Simulation summary

trigonal Pb2GeSn (space group P3m1, trigonal); revPBE; density of states within about 0.2 eV of the Fermi level 0.591 states/eV per atom; mean Fermi velocity 6.229 10⁵ m/s
α-GeTe (space group R3m), -0.8% biaxial strain in the (10-10) plane; GGA-PBE (remark: without LO-TO splitting); top optical phonon 161 cm⁻¹ [experiment: unstrained GeTe (rhombohedral, R3m): highest zone-centre phonon = 140 cm⁻¹ (A1 mode, Raman)]
Co (space group Im-3m); DFT-LDA (remark: doubtful); spin polarisation near the Fermi level -79.24 %
PdFe2Co (space group P3m1); GGA-PBEsol; density of states within about 0.2 eV of the Fermi level 1.076 states/eV per atom; mean Fermi velocity 2.408 10⁵ m/s; spin polarisation near the Fermi level -66.92 %; largest spin moment on one atom 2.715 μB; Drude plasma energy (mean over directions) 5.195 eV; Drude plasma energy (in the basal plane) 5.560 eV
beta-silicon nitride (space group P6_3/m, hexagonal), -1% biaxial strain in the (10-10) plane; PW91; mean electron mass 0.50 electron masses [experiment: Si3N4 (amorphous): electron mass = 0.5 m_e (film, approximate value)]
trigonal PbSi5C6 (space group P3m1, trigonal); PET-OMAD-S+D3(BJ) (machine-learned potential); volume 11.3 Å³ per atom
cubic KCaZrTaO6 (space group F-43m, cubic); SevenNet-l3i5 (machine-learned potential); energy of formation -2.90 eV per atom
monoclinic Sc2HfCoB4 (space group C2/m, monoclinic); GGA-PBE; volume 12.7 Å³ per atom
cubic magnesium stannide; GGA-PBEsol (remark: without LO-TO splitting); top optical phonon 212 cm⁻¹ [experiment: highest zone-centre phonon = 221 cm⁻¹ (antifluorite, ceramic, 300 K, Raman spectroscopy)]
BaCuAs (space group P63/mmc), at 1 GPa; GGA-PBEsol; volume 24.1 Å³ per atom
hexagonal TaNbC2 (space group P-6, hexagonal), -2.4% biaxial strain in the (0001) plane, other dimensions held; GGA-PBEsol; density of states within about 0.4 eV of the Fermi level 0.503 states/eV per atom; energy relative to the unstrained cell 25.13 meV/atom; mean in-plane stress, positive in tension -14.96 GPa
triclinic Mg4SnGeSi2N8 (space group P1, triclinic); PET-OMAD-S (machine-learned potential); shear modulus (Hill average) 83.80 GPa; Young's modulus (Hill average) 212.6 GPa; Poisson's ratio (Hill average) 0.269; longitudinal speed of sound in a polycrystal 8.094 km/s; transverse speed of sound in a polycrystal 4.552 km/s; elastic Debye temperature 663.8 K
triclinic Na2NiV2O7 (space group P1, triclinic); r²SCAN; largest spin moment on one atom 1.670 μB
LaYO3 (space group P-3m1); GGA-PBEsol; hole mass (harmonic mean over directions) 7.747 m_e
rhombohedral TaSiGe2 (space group R3m, rhombohedral); GGA-PBE; energy of formation 0.61 eV per atom
tetragonal ZrTiC2 (space group P4/mmm, tetragonal); GGA-PBEsol; resistivity times mean free path, ρλ (in the basal plane) 27.52 10⁻¹⁶ Ω m²; resistivity times mean free path, ρλ (along c) 24.68 10⁻¹⁶ Ω m²